First-principles data

ordered CdTe0.8Se0.2 (I-4)
functional: DD-RSH-CAM with spin-orbit coupling
theoretical electronic band gap: 1.65 eV
expt.: CdTe0.8Se0.2 (alloy, F-43m): band gap 1.43 eV (photoluminescence)

NiMgEr (P-62m)
functional: r2SCAN meta-GGA
average volume per atom: 19.3 Å3/atom

Ca2BiO6As (Cmc2_1)
functional: r2SCAN meta-GGA
self-trapped hole level depth: 1.24 eV
energy gain upon hole self-trapping: 0.529 eV

SnCaLi2O4 (I-42m)
functional: r2SCAN meta-GGA
modulus of rigidity (G): 29 GPa
Young's modulus: 77 GPa

Cd3Se2S (Cc), interstitial Co
functional: r2SCAN+rVV10
remark: sensitive to the k-mesh, may include the filling of a band
single-atom cobalt binding energy in the host: -2.43 eV

Cu2SrGeS4 (I-42m)
functional: r2SCAN meta-GGA
formation energy: -0.90 eV per atom

CaBi2O6 (P-31m)
functional: r2SCAN meta-GGA
relative area of the {0001} form in the equilibrium morphology: 14.8 %

magnesium oxide (MgO)
functional: HSE06 hybrid DFT
magnetic moment per atom: 0.00 Bohr magnetons per atom

Cu2NaS2 (P-3m1), (0001) surface plane
functional: r2SCAN meta-GGA
surface energy γ: 0.33 J/m²

LiMg4ScP4O16 (P-1)
functional: r2SCAN+U, scaled to measurement
photoluminescence (PL) emission energy of divalent manganese from r2SCAN with a Hubbard U correction: 1.68 eV

SnPb8Ge7F48 (P-1)
functional: PBE0
mass density: 5.08 g/cm3
signed distance to the hull of all other phases (positive above): -2 meV per atom

AuRhCa (Imma), (031) surface plane
functional: r2SCAN meta-GGA
work function: 3.50 eV